Tl2ScInO4 (P2/m) / DFT-HSE06 / theoretical least direct gap: 2.11 eV / theoretical band gap with spin-orbit coupling: 1.11 eV / density: 8.72 g/cm³ / energy above competing phases: 132 meV/atom
Na8HgTe4 (P4/mmm, no. 123) / DFT-HSE06 / theoretical least direct gap: 1.71 eV
melilite-type Ba2MgGe2O7 / DFT-HSE06 / theoretical least direct gap: 5.69 eV
KRaZrSbO6 (P4/nmm, no. 129) / DFT-HSE06 / theoretical least direct gap: 4.85 eV
KAgGa2O4 (Pc) / DFT-HSE06 / theoretical least direct gap: 3.19 eV / theoretical band gap with spin-orbit coupling: 2.87 eV / density: 4.96 g/cm³ / energy above competing phases: 36 meV/atom
Ga3AsS3 (Pc, no. 7) / DFT-HSE06 / theoretical least direct gap: 2.72 eV / theoretical band gap with spin-orbit coupling: 2.71 eV
Na4BeGaGe4O12(OH) (P1, no. 1) / DFT-HSE06 / theoretical least direct gap: 4.89 eV / theoretical band gap with spin-orbit coupling: 4.89 eV
Mg2TlSn2As5 (P-4) / DFT-HSE06 / theoretical least direct gap: 0.67 eV
HfV4O12 (R3c) / DFT-HSE06 / theoretical least direct gap: 3.42 eV / density: 3.40 g/cm³ / energy above competing phases: 43 meV/atom
KNaLi2Ge12P12 (Pm, no. 6) / DFT-HSE06 / theoretical least direct gap: 1.53 eV
Cu2CdGe3S8 (C2, no. 5) / DFT-HSE06 / theoretical least direct gap: 1.58 eV / theoretical band gap with spin-orbit coupling: 1.58 eV
ordered La2Te1.5S1.5 (Pmc2_1, no. 26) / DFT-HSE06 / theoretical least direct gap: 0.81 eV / theoretical band gap with spin-orbit coupling: 0.62 eV
anatase-type ZrO2 (I4_1/amd, no. 141) / DFT-r2SCAN / theoretical least direct gap: 4.69 eV; vs measured: ZrO2 (monoclinic, P21/c): smallest direct gap 5.3 eV (electron energy loss spectroscopy)
hexagonal Ga2S3 / DFT-HSE06 / theoretical least direct gap: 2.93 eV / theoretical band gap with spin-orbit coupling: 2.93 eV; vs measured: Ga2S3 (Cc): band gap 2.8 eV; Ga2S3 (monoclinic, Cc): band gap 3.05 eV (single crystal, 300 K, thermoreflectance)
Bi2TeS2 (P321, no. 150) / DFT-HSE06 / theoretical least direct gap: 1.35 eV
ZrZnAsN (Pmmn, no. 59) / DFT-HSE06 / theoretical least direct gap: 0.72 eV / theoretical band gap with spin-orbit coupling: 0.71 eV